Experimentally, unstrained InP (F-43m) has a volume of 25.03 Å³/atom (diffraction). At the WC level, wurtzite InP (P6₃mc, #186) (+1.5% uniaxial strain along [1-100]) shows a cell volume per atom of 25 Å3/atom.
At the DFT-PBEsol level, Ni₂CuAl (P4/mmm, #123) shows a c13 of 163.8 GPa, a c33 of 240.8 GPa, a c44 of 142.7 GPa, a directionally averaged bare plasma frequency of 3.901 eV, an intraband plasma frequency ω_p (E ∥ ab) of 3.396 eV and a Drude plasma energy ħω_p along the c axis of 4.753 eV.
According to hybrid DFT (HSE06), chalcopyrite LiGaSe₂ has a c33 of 56.99 GPa, a c44 of 29.75 GPa, a highest Γ-point phonon frequency of the simulation cell of 337.7 cm-1, a VRH Poisson's ratio of 0.285, a speed of sound (longitudinal, polycrystalline) of 3.974 km/s and a polycrystalline transverse sound velocity of 2.180 km/s.
According to DFT (LDA), Sr₂CuRuFe₂Si₄ (C222, #21) has a net spin moment of 0.3 Bohr magnetons per atom.
According to PET-OMat-S (machine-learned potential), SiGe (Imm2, #44) (-2.4% biaxial strain in the (001) plane) has a frequency of the lowest Γ-point optical mode (negative values denote imaginary frequencies) of 94.25 cm-1.
In experiments on unstrained ScAuGe (P63mc), the volume is 18.34 Å³/atom (diffraction). At the DFT (r2SCAN) level, ScAuGe (F-43m, #216) (+1.6% uniaxial strain along [111]) shows a cell volume per atom of 20 Å3/atom.
According to Tersoff (force field), GeSi₃ (R-3, #148) (+1% biaxial strain in the (0001) plane) has a cell volume per atom of 19 Å3/atom.
At the DFT-PBEsol level, Ba2SrSb2 (P-3m1) shows a frequency of the lowest Γ-point optical mode (negative values denote imaginary frequencies) of 59.01 cm-1, an average lattice thermal conductivity at 300 K of 1.046 W/(m K), a κ_lat ⊥ c at 300 K of 0.985 W/(m K), a κ_L along the c axis at 300 K of 1.167 W/(m K) and an average lattice thermal conductivity of the isotopically pure crystal at 300 K of 1.047 W/(m K).
According to MS2, Cu₂C (Fm-3m, #225) has a density of states within about 0.2 eV of the Fermi energy of 0.491 states/eV per atom and a mean Fermi speed of 6.809 10⁵ m/s.
At the DFT-PBEsol level, Ti5VC6 (P-3m1) shows a calculated energy band gap of 0.0 eV.
According to r2SCAN+D3(BJ), ZrS₂ (R-3m, #166) has a frequency of the lowest Γ-point optical mode (negative values denote imaginary frequencies) of 24.47 cm-1.
At the MEAM (force field) level, Pt2Mo-type VNi₂ (Immm, #71) (remark: doubtful: it relaxed to a cell whose proportions differ from the given one's by over 8%; without LO-TO splitting) shows a highest phonon wavenumber at q = 0 (without LO–TO splitting) of 402 cm-1.
According to DFT (r2SCAN), Cs₃AuSeS (R3c, #161) has a m_h* (harmonic average over directions) of 2.158 m₀.
At the ωB97X level, Cs₂H₂FCl₃ (Fmm2, #42) shows a cell volume per atom of 28 Å3/atom.
At the SCAN+rVV10 level, YCrO₃ (R-3c, #167) (remark: not the ground state) shows a cell volume per atom of 11 Å3/atom.
According to DFT (LDA), Pd3Si2 (R-3m) (-2.4% biaxial strain in the (0001) plane) has a calculated energy band gap of 0.0 eV.
Experiment gives MnAl12 (Im-3) a = 7.5 Å (1/0 cubic approximant). According to DFT-PBEsol, MnAl₁₂ (Im-3, #204) has an a of 7.421 Å, a theoretical density of 3.078 g/cc and a mean NN distance of 2.648 Å.
At the DFT-PBEsol level, TaZn₃ (P-6m2, #187) shows a density of states within about 0.2 eV of the Fermi energy of 0.514 states/eV per atom, a mean Fermi speed of 5.384 10⁵ m/s, a Hill shear modulus of 40.17 GPa, a VRH-averaged elastic modulus E of 108.6 GPa, a c11 of 162.4 GPa and a c12 of 125.4 GPa.
At the DFT (r2SCAN) level, AuGaSTe (I2₁2₁2₁, #24) shows a cell volume per atom of 25 Å3/atom.
Experimentally, unstrained SiC (phase not stated) has a refractive index of 2.654. At the HSE06+BSE level, 8H-SiC (P6₃mc, #186) (-1.5% uniaxial strain along [1-100]) shows a BSE refractive index at 589 nm of 2.718.
According to PBEsol+SOC, Fr₂MoOCl₅ (I4mm, #107) has a net spin moment of 0.1 Bohr magnetons per atom.
According to DFT-PBEsol, Li₂ZnSi (F-43m, #216) has a calculated minimum direct band gap of 1.239 eV.
At the DFT (LDA) level, InMnP (P4/nmm, #129) (on the lattice of MgMnP) (remark: doubtful: it relaxed to a cell whose proportions differ from the given one's by over 8%) shows a net spin moment of 0.0 Bohr magnetons per atom.
At the DFT (r2SCAN) level, NaGaSeTe (I2₁2₁2₁, #24) shows a polycrystalline transverse sound velocity of 1.494 km/s and a Debye temperature from elastic constants of 161.3 K.